Q: What does rev-vdW-DF2 give for 1T-FeCl₂ (P3̄m1, trigonal) ((0001)-plane biaxial strain: -1%)?
A: The volume per atom is 20.0 Å3/atom.
Experiment gives unstrained FeCl2 (R-3m) a volume of 21.91 Å³/atom (diffraction).

Q: What does r²SCAN give for Sn₂ZnMgO₆ (R3, rhombohedral) (at a pressure of 6 GPa)?
A: The volume per atom is 11.0 Å3/atom.

Q: What does MACE-MPA-0 (machine-learned potential) give for Ag₂K₃Rb₃O₂ (P4mm, tetragonal)?
A: The Hill shear modulus is 10.33 GPa, the Hill-averaged Young's modulus is 24.65 GPa and the energy relative to the P4̄m2 ordering is -1.784 meV atom⁻¹.

Task: estimate the PET-OMat-S+D3(BJ) (machine-learned potential) result for MoWSSe₃ (P3m1, trigonal) ((0001)-plane biaxial strain: -3%).
Answer: volume per atom 18.4 Å3/atom

Task: estimate the GGA-PBE result for Mg2STe (P3m1) (+2.4% biaxial strain in the (11-20) plane).
Answer: lowest zone-centre optic mode frequency (negative when imaginary) 63.72 cm⁻¹

Q: What does LDA give for NiMg₂ (I4/mcm, tetragonal)?
A: The bulk modulus K is 72 GPa.

Task: estimate the GGA-PBE result for MgZnSSe (Pmm2).
Answer: lowest zone-centre optic mode frequency (negative when imaginary) 82.41 cm⁻¹ and one-third of the trace of the high-frequency dielectric tensor 5.357

Q: What does GGA-PBEsol give for A15 CoV₃ (remark: doubtful)?
A: The DOS within ~0.2 eV of EF is 0.760 states/eV per atom.

Task: estimate the SevenNet-0 (machine-learned potential) result for In₂Sc₂YN₅ (Cm, monoclinic) ((001)-plane biaxial strain: +2%).
Answer: volume per atom 13.1 Å3/atom

Task: estimate the HSE06@PBE result for GeTe (P63/mmc) (on the lattice of SnTe).
Answer: calculated smallest direct gap 1.093 eV

Task: estimate the PBE+D3(BJ) result for tetradymite-type Sb₂SeTe₂ (R3̄m, rhombohedral) ((0001)-plane biaxial strain: -2%).
Answer: lattice parameter a 4.104 Å, length of lattice vector c 29.94 Å, theoretical density 6.589 g/cm^3, mean nearest-neighbour distance 2.969 Å, smallest first-neighbour distance of selenium 2.977 Å and maximum distance from Se to its first-shell neighbors 2.977 Å
Measurements on unstrained Sb2SeTe2 (rhombohedral tetradymite, R-3m) find a = 4.178, c = 29.896 Å (300 K, hexagonal setting, powder XRD).

Q: What does HSE give for wurtzite InSb (P63mc) (remark: doubtful: the result may have an error that comes from the set-up or the analysis)?
A: The calculated smallest direct gap is 0.482 eV.
Experiment gives InSb (zincblende, F-43m) a band gap of 0.17 eV (300 K).

Q: What does rev-vdW-DF2 give for Se (Pm3̄m, cubic)?
A: The bulk modulus K is 74 GPa.
Measurements on Se (phase not stated) find a bulk modulus of 9.1 GPa (298 K, isothermal).

Task: estimate the GGA-PBE result for PbAl₃Pd₄ (R3, rhombohedral).
Answer: E_f -0.63 eV/atom

Task: estimate the GGA-PBE result for K2TaNbO6 (R3m) (+4.5% biaxial strain in the (0001) plane).
Answer: lattice parameter a 5.969 Å, length of lattice vector c 13.81 Å, theoretical density 5.240 g/cm^3, mean nearest-neighbour distance 2.083 Å, smallest first-neighbour distance of oxygen 1.902 Å and maximum distance from O to its first-shell neighbors 2.255 Å

Q: What does SevenNet-0 (machine-learned potential) give for Ni₆BSi₂ (P6̄2m, hexagonal) ((0001)-plane biaxial strain: -1%)?
A: The elastic strain energy is 0.759 meV atom⁻¹ and the average in-plane stress (tensile positive) is -1.155 GPa.

Task: estimate the GGA-PBEsol result for SrBa₃Si₈ (Cmmm, orthorhombic).
Answer: volume per atom 23.9 Å3/atom

Q: What does GGA-PBEsol give for α-CsCl?
A: The static dielectric constant κ is 8.3.
Measurements on it find a static permittivity of 7.2 (infrared reflectivity oscillator fit).

Task: estimate the GGA-PBEsol result for C15 Ir₂Y ((001)-plane biaxial strain: -1.5%).
Answer: DOS within ~0.2 eV of EF 0.604 states/eV per atom, elastic strain energy 8.001 meV atom⁻¹ and average in-plane stress (tensile positive) -4.966 GPa

Q: What does r2SCAN+D3(BJ) give for H₃TeCCl₃ (P2₁/c, monoclinic) (uniaxial [010] strain of +2%)?
A: The unit-cell parameter b is 6.447 Å, the length of lattice vector c is 10.53 Å, the theoretical density is 2.783 g/cm^3, the mean nearest-neighbour distance is 1.750 Å, the smallest first-neighbour distance of chlorine is 2.382 Å and the maximum distance from Cl to its first-shell neighbors is 2.929 Å.
Experimentally, H3TeCCl3 (P21/c) has b = 6.436 Å (crystal structure determination, on the paper's own axes).

Q: What does PBE+D3(BJ) give for PtNbS₄ (P2/m, monoclinic) (at a pressure of 0.5 GPa)?
A: The volume per atom is 18.6 Å3/atom.

Q: What does revPBE give for a nanosheet of NiSe (biaxially strained in plane by +1%)?
A: The DOS within ~0.2 eV of EF is 1.228 states/eV per atom, the elastic strain energy is 0.530 meV atom⁻¹ and the avg. in-plane σ2D (tension > 0) is 0.382 N/m.

Q: What does r²SCAN give for ZrHfSr₂O₆ (I4/m, tetragonal)?
A: The electron effective mass m* is 0.67 m₀.

Q: What does GGA-PBE give for SiGe (R3̄m, rhombohedral) (lattice parameters set to SiSn values)?
A: The mean nearest-neighbour distance is 2.607 Å and the average distance from the Ge site to its 4 nearest neighbors is 2.639 Å.

Task: estimate the GGA-PBEsol result for ZnMnCdS₃ (Imm2, orthorhombic) ((001)-plane biaxial strain: +0.75%).
Answer: electron effective mass m* 0.31 m₀

Q: What does AM05 give for MgSrTe₂ (P4/mmm, tetragonal)?
A: The volume per atom is 32.0 Å3/atom.

Task: estimate the LDA result for SnSb2Se2Te2 (R-3m) (+1.6% biaxial strain in the (0001) plane) (remark: doubtful).
Answer: elastic strain energy 3.046 meV atom⁻¹

Q: What does r²SCAN give for AlGaIn₂O₆ (Cm, monoclinic)?
A: The electron effective mass m* is 0.26 m₀.

Task: estimate the GGA-PBEsol result for stishovite (SiO₂) (P4₂/mnm, tetragonal) (+3.6% shear, axes [001] and [100]).
Answer: one-third of the trace of the high-frequency dielectric tensor 3.514
In the lab, unstrained SiO2 (phase not stated) shows an electronic permittivity of 2.3 (from n squared).

Task: estimate the PBE+D3(BJ) result for Zn3Sb2 (Pn-3m) (at 1.5 GPa) (remark: doubtful).
Answer: DOS within ~0.2 eV of EF 0.247 states/eV per atom

Task: estimate the GGA-PBEsol result for InSbSe₃ (R3m, rhombohedral) (at a pressure of 4 GPa).
Answer: DOS within ~0.2 eV of EF 0.389 states/eV per atom

Task: estimate the GGA-PBEsol result for VNb₂TaO₁₀ (Pm, monoclinic).
Answer: volume per atom 13.4 Å3/atom